DFT results

YNiSb (F-43m), +3% uniaxial strain along [001] / DFT-LDA / volume 20.2 Å³/atom [measured: unstrained YNiSb (F-43m): volume = 20.96 Å³/atom (diffraction)]
B2 YCu / AM05 / volume 19.7 Å³/atom
AlN (aluminum nitride), +2% biaxial strain in the (0001) plane / PET-MAD-S 1.6+D3(BJ) (machine-learned potential) / volume 10.6 Å³/atom [measured: unstrained AlN (P63mc): volume = 10.43 Å³/atom (diffraction)]
AuAg₂Cd (P3̄m1) / PET-MAD-S 1.6 (machine-learned potential) / volume 18.2 Å³/atom
α-titanium / r2SCAN meta-GGA / volume 17.3 Å³/atom [measured: volume = 17.66 Å³/atom (diffraction)]
VZrTiN3 (I4mm) / GGA-PBEsol / volume 10.0 Å³/atom
ordered BeTe₀.₅Se₀.₅ (P4̄m2) / GGA-PBEsol / volume 19.5 Å³/atom
SrGa₄ (I4/mmm) / GGA-PBEsol / volume 20.5 Å³/atom [measured: volume = 21.22 Å³/atom (120 K, diffraction)]